DFT-HSE06 gives Zr<sub>2</sub>CoNiSi<sub>2</sub> (No. 12) (+0.75% uniaxial strain along [100]) a cell volume per atom of 14.7 A^3/atom.
HSE06+D3(BJ) predicts that C<sub>4</sub>H<sub>9</sub>NO<sub>4</sub>Se (No. 7) (at 4.5 GPa) has a calculated minimum vertical band gap of 4.951 eV and a hole effective mass (harmonic mean over directions) of 1.368 m_0.
DFT-PBEsol gives Cs<sub>2</sub>PbCl<sub>4</sub> (No. 12) a ρ of 4.291 g/cm^3, an average distance from each atom to its closest neighbor of 3.040 Å, a cell length a of 13.21 Å, a lattice constant b of 4.395 Å, a lattice constant c of 8.996 Å and a lattice angle β of the conventional cell of 114.4 °.
In the lab, unstrained Ag3In (Pm-3m) shows a volume of 17.79 Å³/atom (diffraction). DFT-r2SCAN predicts that L12 Ag<sub>3</sub>In (-1.2% uniaxial strain along [110]) has a cell volume per atom of 18.3 A^3/atom.
DFT-r2SCAN predicts that PtCuGaZn (No. 216) has a ρ of 11.90 g/cm^3, an average distance from each atom to its closest neighbor of 2.613 Å, a cell length a of 6.034 Å and a Zn-site bond length averaged over the 8 nearest neighbours of 2.613 Å.
As measured, FeBO3 (R-3c) has an ordered moment of 4.7 μB (for Fe, 77 K). DFT (LDA) predicts that calcite-type FeBO3 (R-3c) has a maximum site-projected spin moment of 4.007 μ_B.
DFT-r2SCAN gives HfV<sub>2</sub>N (No. 129) a ρ of 9.590 g/cm^3, an average distance from each atom to its closest neighbor of 2.214 Å, a cell length a of 3.173 Å, a lattice constant c of 10.13 Å and a Hf-site bond length averaged over the 5 nearest neighbours of 2.244 Å.
optPBE-vdW gives Br3F (Cmc21) (at 4 GPa) a cell volume per atom of 23.5 A^3/atom.
GFN1-xTB (tight binding) predicts that Ga<sub>5</sub>NPAs<sub>3</sub> (No. 1) (P1 order with 45% unlike pairs) has a cell volume per atom of 21.0 A^3/atom.
DFT-PBEsol predicts that V<sub>6</sub>Ru<sub>7</sub> (No. 166) (+1.5% uniaxial strain along [0001]) has a calculated band gap E<sub>g</sub> of 0.00 eV.
DFT-PBEsol gives La4Y3AlO12 (P-1) (+2.4% biaxial strain in the (100) plane) a calculated minimum vertical band gap of 4.231 eV.
OFR2 predicts that La<sub>2</sub>Pt<sub>2</sub>SiGe<sub>3</sub> (No. 38) (+3% uniaxial strain along [001], other dimensions held) has an average DOS within approximately ±0.2 eV of the Fermi level of 0.372 states/eV per atom.
DFT-PBEsol predicts that ordered NbSn<sub>1.5</sub>Ge<sub>0.5</sub> (No. 43) has an average DOS within approximately ±0.4 eV of the Fermi level of 0.516 states/eV per atom.
HSE06+D3(BJ) predicts that coronene (C<sub>24</sub>H<sub>12</sub>) (at 2 GPa) (remark: without LO-TO splitting) has a highest optical phonon frequency at Γ of 3270 cm⁻¹.
r²SCAN-L gives Ag<sub>2</sub>TcF<sub>6</sub> (No. 164) (remark: doubtful: the average over energy may be far from the value at the Fermi level itself, and can even change the other way) an average DOS within approximately ±0.2 eV of the Fermi level of 1.650 states/eV per atom.
r²SCAN+rVV10 predicts that RhAu<sub>4</sub> (No. 71) has an average DOS within approximately ±0.2 eV of the Fermi level of 0.754 states/eV per atom.